DFT results

PdTa2Se6 (space group C2/m, #12) by r2SCAN+D3(BJ) => a-axis length 12.56 Å, lattice parameter b 3.383 Å, unit-cell edge length c 10.48 Å [experimental value: a = 12.418, b = 3.369, c = 10.395 Å (layered monoclinic, single crystal, 100 K, synchrotron single-crystal XRD, on the paper's own axes)]
GeTe (space group Pnma, #62) by rev-vdW-DF2 => volume 26.7 Å³/atom [experimental value: GeTe (Fm-3m): volume 26.81 Å³/atom (diffraction)]
HgAgSI (space group P212121, #19), Br_I center, 1 of 8 replaced by DFT-r2SCAN => substitution energy -0.23 eV
GaCu2Y3Mg3 (space group P31m, #157), neutral Ga_Y center, 27 atoms per supercell, pure elements as reference by DFT (LDA) (remark: doubtful: it includes the strain energy of another functional's geometry) => E_form 1.21 eV
InNi5Te (space group P4/mmm, #123) by HSE12s => DOS near EF (about ±0.4 eV) 0.394 states/eV per atom
AlCuPt2 (space group P4/mmm, #123), Ag_Al center, 1 of 8 replaced by rev-vdW-DF2 (remark: doubtful: it includes the strain energy of another functional's geometry) => substitution energy 2.50 eV
Sn4Cu4PdNi7 (space group Pmmm, #47) by MACE-MPA-0 (machine-learned potential) => Voigt–Reuss–Hill shear modulus 58.51 GPa, Young's modulus E in the Hill approximation 154.4 GPa, maximum phonon frequency at Γ (simulation cell) 214.3 cm⁻¹, mixing energy relative to Pd2CuSn and Ni2CuSn in the Pmmm structure 11.08 meV per atom, Poisson's ratio (Hill) 0.319, longitudinal sound velocity vl (polycrystalline) 4.822 km/s
W4Mo3CrC8 (space group Amm2) by optB86b-vdW => DOS near EF (about ±0.4 eV) 0.221 states/eV per atom
NbZr2CN2 (space group I4/mmm, #139), neutral N_C center, 30-atom supercell by DFT-PBEsol => DOS near EF (about ±0.4 eV) 0.322 states/eV per atom
ZnInNi2 (space group I4/mmm, #139) by DFT-r2SCAN => a-axis length 4.231 Å, unit-cell edge length c 5.996 Å, density 9.209 g/cm^3, mean nearest-neighbour (NN) spacing 2.593 Å, average distance d_avg from In to the 12 nearest atoms 2.726 Å
Cu4Ag (space group P4/mmm, #123), (110) surface plane, film thickness 7.6 Å by DFT-r2SCAN => vacuum work function 4.49 eV
BaCuSi2P3 (space group P21/m) by DFT-r2SCAN => a-axis length 4.556 Å, lattice parameter b 10.19 Å, unit-cell edge length c 6.964 Å